Computed values

Task: estimate the PET-OMat-S (machine-learned potential) result for monoclinic Sc₅YN₆ (space group No. 12).
Answer: compression modulus 185 GPa

Q: What does PET-OMat-S (machine-learned potential) give for trigonal TaWMo₂N₄ (space group No. 156) (+0.5% [0001] uniaxial strain)?
A: The cell volume per atom is 10.3 Å3/atom.

Task: estimate the r2SCAN result for trigonal Ga₃P₂Sb (space group No. 156) (at the lattice parameters of In₃P₂Sb).
Answer: single-crystal elastic constant C44 28.56 GPa, Poisson's ratio (Voigt–Reuss–Hill average) 0.000, polycrystalline longitudinal sound velocity 3.887 km/s, isotropic aggregate VS 2.748 km/s and θD from elastic constants 289.6 K

Task: estimate the rVV10 result for cubic KTaO₃ (-4.5% [111] uniaxial strain).
Answer: strain-induced change in total energy 21.90 meV/atom and uniaxial tensile stress (negative in compression) -11.81 GPa

Task: estimate the r2SCAN+rVV10 result for orthorhombic Mg₂HfO₄ (space group No. 74).
Answer: calculated band gap 4.83 eV

Task: estimate the PBE result for hexagonal TaC (space group No. 187) (at the lattice parameters of TaN).
Answer: average distance from each atom to its closest neighbor 2.238 angstrom and C-site bond length averaged over the 6 nearest neighbours 2.238 angstrom

Task: estimate the r2SCAN result for tetragonal Pb₂HfZrO₆ (space group No. 99) (-0.8% (110) biaxial strain).
Answer: strain-induced change in total energy 1.871 meV/atom and average in-plane stress (tensile positive) -2.398 GPa

Q: What does PBEsol give for monoclinic Y₂ScBN₄ (space group No. 10)?
A: The B-site bond length averaged over the 6 nearest neighbours is 2.226 angstrom.

Q: What does HSE06@PBE give for a two-dimensional structure of In₂Ga₄Se₃S₃ (+6% uniaxial strain along the shortest lattice vector, other dimensions fixed)?
A: The calculated direct gap Eg,dir is 2.293 eV.

Task: estimate the PBE+D3(BJ) result for monoclinic PtSSe (space group No. 11).
Answer: cell volume per atom 18.6 Å3/atom

Task: estimate the LDA result for alpha-Ti (space group P63/mmc) (+1.5% uniaxial strain along [0001]) (remark: without LO-TO splitting).
Answer: maximum zone-center phonon frequency (no LO-TO splitting) 198 cm⁻¹

Task: estimate the PBEsol result for Sc6CdB2Sb (space group P4/mmm) (+3.6% uniaxial strain along [001], other dimensions held).
Answer: average distance from each atom to its closest neighbor 2.512 angstrom, shortest Cd–X distance (X in the first shell) 3.252 angstrom and d_max from Cd to its first coordination shell 3.322 angstrom

Task: estimate the PBE result for tetragonal FeRu (space group No. 123) (+1% strain along [100], no Poisson relaxation) (remark: doubtful; without LO-TO splitting).
Answer: maximum zone-center phonon frequency (no LO-TO splitting) 154 cm⁻¹

Q: What does PET-OMAD-S (machine-learned potential) give for rhombohedral RbYS₂ (space group No. 166) (+2% (11-20) biaxial strain)?
A: The strain-induced change in total energy is 5.894 meV/atom and the average in-plane stress (tensile positive) is 1.765 GPa.

Task: estimate the PBEsol result for orthorhombic GaB₂AsSb₂ (space group No. 44).
Answer: calculated density 5.861 g/cm³, average distance from each atom to its closest neighbor 2.206 angstrom, length of lattice vector a 3.788 angstrom, lattice constant b 11.28 angstrom, lattice constant c 5.433 angstrom and B-site bond length averaged over the 4 nearest neighbours 2.243 angstrom

Q: What does r2SCAN give for a two-dimensional structure of BSb?
A: The electron affinity χ is 4.21 eV.

Experimentally, BaTiO3 (R3m) has a static permittivity of 500 (trigonal, 173 to 203 K, approximate, below 1e8 Hz).
Task: estimate the PBEsol result for rhombohedral BaTiO₃.
Answer: static relative permittivity 49.2

Q: What does rVV10 give for hexagonal W₃MoSe₈ (space group No. 187)?
A: The Hill-averaged shear modulus GH is 33.10 GPa, the VRH Young's modulus is 81.63 GPa, the single-crystal elastic constant C11 is 172.3 GPa, the single-crystal elastic constant C12 is 38.63 GPa and the single-crystal elastic constant C13 is 14.04 GPa.

Q: What does PBE give for a sheet of TaWSe4 (+0.5% uniaxial strain in its plane, at right angles to a shortest lattice vector)?
A: The electron work function is 5.30 eV.

Q: What does revPBE give for orthorhombic Zr₂TiVC₄ (space group No. 47)?
A: The near-Fermi-level density of states (DOS, window half-width ≈ 0.2 eV) is 0.317 states/eV per atom.

In the lab, TiO2 (P42/mnm) shows a volume of 10.40 Å³/atom (diffraction).
Task: estimate the SevenNet-0+D3(BJ) (machine-learned potential) result for orthorhombic TiO₂ (space group No. 20).
Answer: cell volume per atom 24.6 Å3/atom

In the lab, SiC (P63mc) shows a formation enthalpy of -66.6 kJ/mol (4H).
Task: estimate the PBE result for 4H-SiC.
Answer: formation energy per atom -0.27 eV atom⁻¹

Task: estimate the PBEsol result for rhombohedral Hf₄CN₃ (space group No. 166).
Answer: formation energy per atom -1.75 eV atom⁻¹

As measured, unstrained AlAs (F-43m) has a volume of 22.67 Å³/atom (diffraction).
Q: What does CHGNet 0.3.0 (machine-learned potential) give for zinc blende AlAs (-1.2% [001] uniaxial strain)?
A: The cell volume per atom is 23.5 Å3/atom.